{"formula": "triclinic Ge12O48PbSi11", "sg": "P1", "xc": "DFT (r2SCAN)", "calculated density [g cm⁻³]": 3.75, "energy relative to competing phases [meV atom⁻¹]": 63, "cohesive energy of the solid [eV/atom]": 5.53}
{"formula": "hexagonal C3Nb4Zn", "sg": "P63/mmc", "xc": "DFT (r2SCAN)", "calculated density [g cm⁻³]": 7.63, "energy relative to competing phases [meV atom⁻¹]": 42, "cohesive energy of the solid [eV/atom]": 6.83, "total DOS at the Fermi energy [per eV per atom]": 0.16}
{"formula": "Y2O2(CO3)", "sg": "Cmcm", "case": "(110) surface", "xc": "DFT (r2SCAN)", "IP [eV]": 6.71}
{"formula": "hexagonal Al7B12Cd3", "sg": "P-6m2", "xc": "DFT (r2SCAN)", "V/N [A^3/atom]": 10.7}
{"formula": "Ba2AlNbO6", "sg": "R-3m", "xc": "hybrid DFT (HSE06)", "computed bandgap [eV]": 4.22}
{"formula": "orthorhombic C2Nb3", "sg": "Fddd", "xc": "DFT (r2SCAN)", "calculated density [g cm⁻³]": 7.66, "energy relative to competing phases [meV atom⁻¹]": 21, "cohesive energy of the solid [eV/atom]": 7.54, "total DOS at the Fermi energy [per eV per atom]": 0.54}
{"formula": "cubic NNi2Ti4", "sg": "Fd-3m", "xc": "DFT (r2SCAN)", "mean specific surface energy of the Wulff polyhedron [J/m^2]": 2.57, "equilibrium morphology flatness": 1, "elongation of the Wulff shape": 1, "sphericity of the Wulff shape": 0.98, "energy of formation for a particle 5 nanometres in size [eV/atom]": -0.644}
{"formula": "Li17Zr9N17", "sg": "R3m", "xc": "hybrid DFT (HSE06)", "computed Eg (with SOC) [eV]": 1.52}
{"formula": "trigonal I18NiPb8Tb18", "sg": "P-3m1", "xc": "r2SCAN+rVV10", "heat of formation [eV/atom]": -1.22}
{"formula": "orthorhombic NbPdTa10", "sg": "Cmmm", "xc": "DFT (r2SCAN)", "heat of formation [eV/atom]": -0.06}
{"formula": "rhombohedral Li2Ni31O32", "sg": "R-3m", "case": "carriers: holes", "xc": "HSE06 with spin-orbit coupling where it matters, at 300 K", "remark": "without spin-orbit coupling", "HSE06 hole DOS mass [m₀]": 1.24}
{"formula": "BaSiN2", "sg": "Cmce", "xc": "evGW0 from r2SCAN", "minimum direct band gap (evGW0) [eV]": 4.94, "experiment": "band gap = 4.1 eV (powder, diffuse reflectance)"}